DFT results

PtI2Br [C2/c], +2% biaxial strain in the (001) plane by DFT-HSE06 -> theoretical band-gap energy 1.08 eV
Cu₂GeS₃ [Imm2], +1.5% equibiaxial strain in (100) by WC -> theoretical band-gap energy 0.00 eV; vs measured: unstrained Cu2GeS3 (Cc): band gap = 1.59 eV (exciton photoluminescence)
MgPbBi₂ [P4/mmm] by DFT (LDA) -> theoretical band-gap energy 0.00 eV
HfPt₂S₂Se₄ [P3m1], (0001) biaxial strain, ε∥ = -2.4%, ε⊥ = 0 by r2SCAN+D3(BJ) -> theoretical band-gap energy 0.38 eV
Cr₂Ni₂AgAu₃ [Fmmm] by DFT-HSE06 -> theoretical band-gap energy 0.00 eV
Ir₃RuTe₈ [R3̄] by DFT-HSE06 -> theoretical band-gap energy 0.00 eV
Ni₃Pt₄Cu [P4/mmm] by DFT-r2SCAN -> theoretical band-gap energy 0.00 eV
LiNbO3-type MgTiO3 [R3c] by DD-RSH-CAM -> theoretical band-gap energy 6.65 eV; vs measured: MgTiO3 (geikielite, R-3): band gap = 3.7 eV
AgCuHgGeS4 [I-4] by DFT-HSE06 -> theoretical band-gap energy 1.16 eV
Ni4CrSe8 [F-43m] by DFT-HSE06 (remark: not the ground state) -> theoretical band-gap energy 0.00 eV
NbCu2Al6 [Fmmm] by DFT-r2SCAN -> theoretical band-gap energy 0.00 eV
hexagonal ZrO, +1% equibiaxial strain in (0001) by DFT-HSE06 -> theoretical band-gap energy 0.00 eV
Hf₂CSe [P6₃/mmc], +1.6% equibiaxial strain in (0001) by DFT-HSE06 -> theoretical band-gap energy 0.00 eV
Pb₂MgZnSe₄ [Pmmm] by HSEsol -> theoretical band-gap energy 0.00 eV
BaCu3Si [P4/nmm] by DFT-r2SCAN -> theoretical band-gap energy 0.00 eV
Sc₅P₄S [I4/mmm], at 6 GPa by HISS -> theoretical band-gap energy 0.00 eV
CuInGa₄Se₈ [P4̄2m] by PBEsol0 -> theoretical band-gap energy 1.91 eV
Ba₂Y₂Si₂O [I4/mmm] by DFT-HSE06 -> theoretical band-gap energy 0.00 eV
Sc₂FeAl₄Ge₂ [I4/mmm] by GAM -> theoretical band-gap energy 0.00 eV
K4CdCl6 [R-3c], +3% biaxial strain in the (0001) plane by revM06 -> theoretical band-gap energy 6.85 eV
In₂GaAl₂Sb₅ [I4̄m2] by DFT-r2SCAN -> theoretical band-gap energy 0.65 eV
Ni10HgAu [C2/m], +6.75% shear strain between [010] and [100] by HSE12s -> theoretical band-gap energy 0.00 eV
tetragonal perovskite KNbO₃, +1% equibiaxial strain in (110) by DFT-PBEsol -> theoretical band-gap energy 1.53 eV
C8H7PO2 [P21] by r2SCAN+D3(BJ) -> theoretical band-gap energy 2.71 eV
BaLuTe₂Cl [P4/mmm] by DFT-HSE06 -> theoretical band-gap energy 1.48 eV
SrMoO3 [Imma], +6.75% shear strain between [100] and [001] by rev-vdW-DF2 -> theoretical band-gap energy 0.00 eV
C₂H₂N₂Se [Pnma] by HSE06+D3(BJ) -> theoretical band-gap energy 2.62 eV
CdHfN₂ [P3m1] by DFT (LDA) -> theoretical band-gap energy 1.26 eV
ScNiO₃ [R3̄c] by DFT-HSE06 -> theoretical band-gap energy 0.00 eV
Zn₄CdS₄Te [I4/m] by SG4 -> theoretical band-gap energy 0.00 eV
Nb₂SiC [P6₃/mmc] by WC -> theoretical band-gap energy 0.00 eV
InAl₂N₃ [Amm2] by DFT-PBEsol -> theoretical band-gap energy 1.40 eV